{"formula": "Tl2Cu2SnS4", "sg": "Ibam", "xc": "vdW-DF-cx", "formation energy [eV per atom]": -0.34}
{"formula": "rhombohedral BiTlS2", "sg": "R-3m, rhombohedral", "xc": "revTPSS", "volume [Å³ per atom]": 27.1, "measured": "volume = 26.59 Å³/atom (295 K, diffraction)"}